Simulation summary

| formula | symmetry | system | method | remark | result | expt. |
|---|---|---|---|---|---|---|
| orthorhombic zirconium ruthenium silicide ZrRuSi | Pnma | - | r²SCAN | - | formation energy -1.0 eV/atom | - |
| In2AlF6 | C2/m | - | PBEsol | - | refractive index at 193 nm 1.405; extinction coefficient at 193 nm 1.023; lowest optical phonon at the zone centre (negative if imaginary) 68.15 cm⁻¹ | - |
| orthorhombic Cd3GeS3Te | Amm2 | - | HSE06 | - | calculated smallest direct gap 2.073 eV; median energy of the optical transitions 4.943 eV | - |
| trigonal TiZr6Bi intermetallic | P3 | - | r²SCAN | - | volume 23 Å³/atom | - |
| BiS2 | C2/m | -1.6% uniaxial strain along [001] | r2SCAN+D3(BJ) | - | volume 24 Å³/atom | - |
| hexagonal YZnSn intermetallic | P63/mmc | +1% biaxial strain in the (0001) plane | HSE06 | - | density of states within about 0.2 eV of the Fermi level 0.412 states/eV per atom; mean in-plane stress, positive in tension 1.388 GPa | - |
| cubic sodium niobium oxide NaNbO3 | Pm-3m | at 4 GPa | PET-OMat-S+D3(BJ) (machine-learned potential) | - | volume 12 Å³/atom | NaNbO3 (Pm-3m) at ambient pressure: volume 12.24 Å³/atom (diffraction) |
| rhombohedral mercury beryllium sulfide Hg3Be2S5 | R3m | -3% uniaxial strain along [0001] | HSE06 | - | calculated smallest direct gap 1.273 eV | - |
| tetragonal cesium molybdenum fluoride Cs2MoF5 | P4/mmm | - | r²SCAN | - | electron effective mass 0.83 m_e | - |
| orthorhombic barium lead hafnium oxide BaPbHf2O6 | Pmm2 | +2.25% shear strain between [001] and [010] | vdW-DF-cx | - | calculated smallest direct gap 3.676 eV | - |
| BeCu2HfTe4 | I-4 | - | HSE06 | - | calculated band gap 1.6 eV | - |
| rhombohedral silver zirconium tungsten oxide Ag2ZrWO6 | R3 | - | r2SCAN+rVV10 | doubtful: it includes the strain energy of another functional's geometry | formation energy -2.1 eV/atom | - |